Calculated properties

SrIn2As2 [P6_3/mmc] by hybrid DFT (HSE06) → V/N 28.5 Å^3/atom
LiIO3 [P6_3] by DFT (PBE) → V/N 14.1 Å^3/atom; vs expt.: volume = 13.44 Å³/atom (diffraction)